compound; space group; system; experiment; method; remark; result
Na4FeO3; Cc; -; formation enthalpy -1206 kJ/mol (298 K, acid solution calorimetry); PBE+U; -; formation energy from the elements -1.55 eV atom⁻¹
In4AlP5; R3m; -1% biaxial strain in the (0001) plane; -; PET-OMat-S (machine-learned potential); -; "E(ε) − E(0) 2.139 meV per atom; average of the two in-plane principal stresses (tension taken as positive) -1.394 GPa"
zinc-blende cadmium(II) telluride; F-43m; +1.2% uniaxial strain along [110]; unstrained CdTe (F-43m): band gap 1.45 eV (bulk); PBE; -; calculated band gap E_g 0.58 eV
molybdenum(IV) telluride; -; two-dimensional crystal; -; HSE06; -; calculated band gap E_g 1.57 eV
Ta2Nb2CN3; I4/mmm; +1.5% biaxial strain in the (001) plane; -; PET-OMAD-S (machine-learned potential); -; V/N 10.9 A^3/atom
Sn; Ia-3; -; Sn (I41/amd): volume 27.05 Å³/atom (diffraction); SevenNet-l3i5 (machine-learned potential); -; V/N 32.5 A^3/atom
ordered W0.5Mo0.5S1.25Se0.75; P3m1; -; -; r2SCAN+rVV10; -; calculated band gap E_g 0.47 eV
CoNi2Cu; P4mm; -; -; PBE; -; net magnetic moment μ 0.68 Bohr magnetons per atom
wurtzite SiGe; P63mc; -2% uniaxial strain along [1-100]; -; GFN1-xTB (tight binding); -; V/N 22.9 A^3/atom
ordered Ge0.875Sn0.125; P3m1; -; -; GFN1-xTB (tight binding); -; lowest ω_opt(Γ) (< 0 if imaginary) 31.22 cm^-1
Pb3CGe2; I-4m2; -; -; PET-OMat-S (machine-learned potential); -; formation energy from the elements 0.75 eV atom⁻¹
TaSbS5; I4mm; -; -; PBE; -; electronic DOS in a window of about ±0.2 eV centered on the Fermi energy 0.432 states/eV per atom
In5AlSb6; Cm; -; -; BLYP; -; formation energy from the elements -0.25 eV atom⁻¹
CeC3O6H3; R3m; +1% biaxial strain in the (0001) plane; -; MACE-MPA-0 (machine-learned potential); -; "E(ε) − E(0) 0.825 meV per atom; average of the two in-plane principal stresses (tension taken as positive) 1.221 GPa"
ordered Hf0.75Ti0.25Si2; C222; +3% biaxial strain in the (001) plane; -; PBE; -; "longest Hf–neighbour distance in the first coordination sphere 3.395 Å; lattice strain perpendicular to the (001) planes -1.000 %"
cesium thallium trichloride; Fm-3m; +2% uniaxial strain along [110]; -; r²SCAN; -; V/N 34.9 A^3/atom
HgIn; R-3m; -2.4% biaxial strain in the (0001) plane; -; PBEsol; without LO-TO splitting; highest optical phonon frequency at Γ 135 cm^-1
Li6MgF8; Fm-3m; +2% biaxial strain in the (110) plane; -; HSE06@PBE; -; calculated lowest direct bandgap 10.46 eV
elpasolite dipotassium sodium aluminum hexafluoride; -; +3% biaxial strain in the (110) plane; -; PBEsol; -; calculated band gap E_g 6.73 eV
GST-124; -; two-dimensional crystal; -; HSE06; -; EA 3.99 eV
ordered Sn0.75Ge0.25Te; Pm-3m; -; -; PBE; -; V/N 31.5 A^3/atom
ordered Ge1.5Si1.5N4; Pm; +0.5% uniaxial strain along [100]; -; PBE+D3(BJ); -; calculated lowest direct bandgap 3.162 eV
wurtzite GaN; P63mc; +1.5% biaxial strain in the (0001) plane, other dimensions held; unstrained GaN (P63mc): static permittivity 9 (300 K); PBEsol; -; static dielectric constant ε_0 10.9
cubic PbZrO3; Pm-3m; -; -; HSE06; -; calculated band gap E_g 3.50 eV